Computed values

At the r2SCAN level, Ba$_2$CaCdC$_4$O$_{12}$ (Pm) shows a static dielectric constant of 9.
At the HSE06 level, ordered Sr$_{0.5}$Ca$_{0.5}$O (R$\bar{3}$m) (ε$_{biax}$ = -1.5% in the (11$\bar{2}$0) plane) shows a calculated band gap of 4.9 eV.
According to r2SCAN, the calcium palladium oxide CaPdO$_3$ (R$\bar{3}$) has a formation energy of -1.7 eV per atom.
According to PET-OMAD-S (machine-learned potential), Ca2MgPAs (Cmc21) has a formation energy of -1.1 eV per atom.
At the r²SCAN-L level, the scandium zirconium nitride ScZrN (P$\bar{6}$m2) shows a formation energy of -1.3 eV per atom.
At the r2SCAN level, Hf$_2$CrIn intermetallic (P4/mmm) (+0.8% axial strain in the [100] direction) shows a calculated band gap of 0.0 eV.
At the SevenNet-0 (machine-learned potential) level, Heusler Co2FeIn (Fm-3m) shows a volume of 13 Å³ per atom. Experimentally, it has a volume of 11.67 Å³/atom (diffraction).
According to r2SCAN, MgZn2SeTe2 (P3m1) (+2.4% uniaxial strain along [0001]) has a volume of 28 Å³ per atom.
According to HSE06, CaMg5P4 (P-3m1) has a volume of 20 Å³ per atom.
At the vdW-DF3-opt1 level, TaAu intermetallic (Pmma) (remark: doubtful: it includes the strain energy of another functional's geometry) shows a formation energy of 0.0 eV per atom.
According to PBEsol, CsSbTe$_2$ (R3m) has a volume of 38 Å³ per atom.
At the HSEsol level, Ti4N3 (Cmmm) shows a volume of 10 Å³ per atom.
According to PBEsol, TaIrGa$_5$ intermetallic (P4/mmm) has an elastic constant C44 of 54.67 GPa, a Poisson's ratio (Hill average) of 0.382, a longitudinal speed of sound in a polycrystal of 4.210 km/s, a transverse speed of sound in a polycrystal of 1.839 km/s and an elastic Debye temperature of 244.5 K.
At the PBEsol level, TaRu$_2$Al intermetallic (I$\bar{4}$m2) (remark: without LO-TO splitting) shows a highest zone-center phonon frequency of 321 cm⁻¹.
At the HSE06 level, NbRu intermetallic (Pmmn) shows a calculated band gap of 0.0 eV.
According to r²SCAN+SOC, Ti3P (Pm-3n) has a density of states within about 0.2 eV of the Fermi level of 1.338 states/eV per atom.
According to PBEsol, BaAgSn (Imm2) has a formation energy of -0.6 eV per atom.
At the r²SCAN+D3(BJ) level, the magnesium mercury zinc telluride Mg$_2$HgZn$_2$Te$_5$ (R3m) (remark: doubtful: it includes the strain energy of another functional's geometry) shows a formation energy of -0.6 eV per atom.
At the HSE06 level, LaIr$_2$ intermetallic (Fd$\bar{3}$m) (keeping the NdIr$_2$ lattice) shows a calculated band gap of 0.0 eV. When unstrained LaIr2 (Fd-3m) is measured, the band gap is 0 eV (a metal, no gap).
According to PET-OMat-S (machine-learned potential), the sodium iridium selenide NaIrSe$_2$ (P$\bar{3}$m1) has a volume of 21 Å³ per atom.
According to r2SCAN, InAl$_3$PSb$_3$ (R3m) (keeping the GaAl$_3$PSb$_3$ lattice) (remark: without LO-TO splitting) has a highest zone-center phonon frequency of 444 cm⁻¹.
At the PBEsol level, SrNi2Al3 (P6/mmm) shows a lowest optical phonon at the zone centre (negative if imaginary) of 106.2 cm⁻¹.
According to PBEsol, the lithium silver bromide LiAg$_4$Br$_5$ (I4/m) has a bulk modulus of 46 GPa.
According to Hartree-Fock, c-Zr3N4 (I-43d) has a volume of 12 Å³ per atom. Measurements on it find a volume of 10.94 Å³/atom (diffraction).